Cs3ScBr6 (R-3c, No. 167) | hybrid DFT (HSE06) | calculated band gap Eg 4.70 eV
Mo3Sb (Pm-3n) | DFT (PBEsol) | density 10.50 g cm⁻³ | E_hull (compound itself excluded from the hull) 90 meV/atom | DOS(EF) 0.63 per eV per atom
Ge2Si (Imma) | DFT (r2SCAN) | calculated band gap Eg 0.67 eV
Ba8Ga3 (C2/m, No. 12), (010) slab | r2SCAN+rVV10 | workfunction 2.68 eV
Cu2SiSe3 (Cc, No. 9) | DFT (r2SCAN) | density 5.24 g cm⁻³ | E_hull (compound itself excluded from the hull) 32 meV/atom | crystal binding energy relative to isolated atoms 3.68 eV/atom [measured: density 5.237 g/cm³ (β, monoclinic, X-ray density)]
TlAcTe2 (R-3m) | r2SCAN+rVV10 | density 7.15 g cm⁻³ | E_hull (compound itself excluded from the hull) 19 meV/atom | crystal binding energy relative to isolated atoms 4.11 eV/atom
Mg4CdTe5 (I-4, No. 82), Li at the Mg position | r2SCAN, against HSE06's band edges | dopant acceptor ionization energy EA − EV 0.65 eV | deepest defect level measured from the nearest band edge 0.65 eV
LuZrCo2Si2 (P21/m, No. 11) | DFT (r2SCAN) | E_f -0.77 eV/atom
Ti4WGe5Sb5 (P4/n, No. 85) | DFT (r2SCAN) | rigidity modulus 89 GPa | elastic modulus (E) 213 GPa
Y3Zr2Sn3 (P63/mcm, No. 193), (11-20) slab | DFT (r2SCAN) | surface energy 1.47 J m-2
NaBaHfSbO6 (F-43m, No. 216) | hybrid DFT (HSE06) | E_f -2.53 eV/atom
Ti16Ru15Te (Fm-3m, No. 225), (311) slab | DFT (r2SCAN) | surface energy 2.51 J m-2
aluminum oxyhydroxide (P63mc, No. 186) | r2SCAN+rVV10 | cell volume per atom 7.8 Å³/atom [measured: AlO(OH) (Pnma): volume 7.38 Å³/atom (diffraction)]
CaHg2O2 (C2/m, No. 12) | DFT (r2SCAN) | Wulff-shape surface energy Σγ_hkl A_hkl/ΣA_hkl 0.43 J m-2 | Wulff area fraction of the main facet family 73 % | equilibrium crystal shape (ECS) flatness 1.08 | elongation of the equilibrium crystal shape 3.08 | Wulff shape sphericity Ψ 0.70 | E_f of a 5 nm nanoparticle -1.428 eV/atom
Ac5AgS4 (P4/mmm) | r2SCAN+rVV10 | E_f -1.87 eV/atom
Ti5Si3O (P63/mcm, No. 193) | DFT (r2SCAN) | rigidity modulus 126 GPa | elastic modulus (E) 304 GPa